DFT results

Task: estimate the PBE result for a neutral P vacancy in ordered AlP0.5Sb0.5 (P-4m2) (32-atom supercell) (remark: doubtful).
Answer: net spin magnetic moment per cell 0.243 μB and largest local magnetic moment (spin contribution) 0.008 μB

Q: What does PBE give for neutral Si on the Sn site in ordered Sn0.5Si0.5O2 (Cmmm) (biaxial ε∥ = -1.5% on (010) ≡ {110}_tet, 24 atoms/cell, μi from the pure elements) (remark: doubtful: it includes the strain energy of another functional's geometry)?
A: The defect formation energy is -3.3 eV.

Q: What does PW91 give for a sheet of BN (P-6m2) (1 layer)?
A: The calculated band gap Eg is 4.7 eV.
In the lab, BN (P-6m2) shows an optical gap of 6.1 eV (film, 1 layer, 10 K, deep-UV reflectance and photoluminescence).

Q: What does PET-OMat-S (machine-learned potential) give for the (010) surface of Sb4SeTe5 (Cm) (4.2 Å film)?
A: The E_surf is 0.1 J/m^2.